AM05 gives W2VSi2Ge (Cmmm) (remark: doubtful: it includes the strain energy of another functional's geometry) a formation energy of 0.03 eV atom⁻¹. HSE06 predicts that Ru4GeSi (P4/mmm) (remark: without LO-TO splitting) has a top zone-centre optical mode of 395 cm-1. BEEF-vdW predicts that In2Te (P-3m1) has a volume of 35.5 Å³ per atom. r2SCAN predicts that Ba2ZnCu (P4/mmm) has a near-Fermi-level density of states (DOS, window half-width ≈ 0.2 eV) of 1.090 states/eV per atom, a polarization-averaged intraband plasma energy of 4.585 eV, a free-carrier plasma energy in the ab plane of 4.561 eV, a ħω_p,c of 4.635 eV, a direction-averaged ρλ of 11.62 10⁻¹⁶ Ω m² and an in-plane ρλ product of 11.45 10⁻¹⁶ Ω m². HSE06 gives Al4N2PSb (Pm) (+0.5% [001] uniaxial strain) a near-Fermi-level density of states (DOS, window half-width ≈ 0.2 eV) of 0.095 states/eV per atom. HSE06 gives SrCd2Bi2 (P-3m1) a θD from the mean sound velocity of 157.9 K. PBEsol+DMFT gives 1T-NbSe2 a maximum PM-phase persistent d-shell moment of 0.157 Bohr magnetons, a largest instantaneous d-shell magnetic moment of 1.707 Bohr magnetons and a quasiparticle mass enhancement of 1.127. HSE06 gives Zn3Cu (Pmmm) (remark: doubtful: it relaxed to a cell whose proportions differ from the given one's by over 8%) a lowest zone-center optical phonon frequency (negative if imaginary) of 114.0 cm-1. r²SCAN+SOC predicts that TaVRh2 (P4/mmm) has a near-Fermi-level density of states (DOS, window half-width ≈ 0.4 eV) of 0.938 states/eV per atom and an enthalpy of mixing ΔH_mix from the P4/mmm end members VRh and TaRh of -9.846 meV/atom. PBEsol gives K2ZrTaO6 (Fm-3m) (remark: without LO-TO splitting) a top zone-centre optical mode of 854 cm-1. vdW-DF3-opt1 predicts that BaSrBeAs2 (Cm) has a near-Fermi-level density of states (DOS, window half-width ≈ 0.4 eV) of 0.130 states/eV per atom and an enthalpy of mixing ΔH_mix from the Cmc21 end members Sr2BeAs2 and Ba2BeAs2 of 10.23 meV/atom. optB86b-vdW predicts that ordered TaTe1.5Se0.5 (P-3m1) (remark: doubtful: it includes the strain energy of another functional's geometry) has an enthalpy of mixing ΔH_mix from the P-3m1 end members TaSe2 and TaTe2 of 6.179 meV/atom. MACE-MPA-0 (machine-learned potential) gives Ru4NiAu (P4/mmm) a K0 of 192 GPa. DD-PBE0 gives InAl2N3 (P3m1) (uniaxially strained by +2% along [0001], zero transverse strain) a computed electronic band gap of 2.20 eV. BLYP predicts that BaF2 (P63/mmc) has a volume of 18.4 Å³ per atom. Experiment gives BaF2 (Fm-3m) a volume of 19.86 Å³/atom (diffraction). LDA gives ordered Ba0.5Sr0.5PbO3 (Imm2) (remark: doubtful) a hole effective mass mh* harmonically averaged over directions of 0.836 mₑ. r2SCAN predicts that Sn3Pb2Si3 (P3m1) (+0.5% biaxial strain in the (10-10) plane) has a c lattice constant of 14.59 Å, a density of 5.770 g/cm3, a nearest-neighbor distance averaged over all atoms of 2.646 Å, a shortest Sn–neighbor distance in the first coordination shell of 2.610 Å, a maximum distance from Sn to its first-shell neighbors of 2.945 Å and an εzz (z normal to the (10-10) plane) of -0.260 %. LDA gives ordered CuIn0.5Ga0.5 (P4/mmm) (remark: doubtful) an average Fermi velocity of 8.932 10⁵ m/s. HSE06 gives NaSnIrH6 (P3m1) (with the lattice vectors of NaPbIrH6) a computed smallest direct gap of 2.720 eV. HSE06 predicts that MnFe2Ga (Fm-3m) (remark: not the ground state) has a computed electronic band gap of 0.00 eV. mTASK gives TeP2O6F2 (P-3) (remark: doubtful) a me* of 1.73 mₑ. HSE06 gives geikielite (MgTiO3) (R-3) a computed electronic band gap of 5.37 eV. When it is measured, the band gap is 3.7 eV (298 K). r2SCAN gives SrRu2P2 (I4/mmm) a formation energy of -1.05 eV atom⁻¹. MACE-MPA-0 (machine-learned potential) gives CsLi2As (R-3m) a volume of 28.1 Å³ per atom.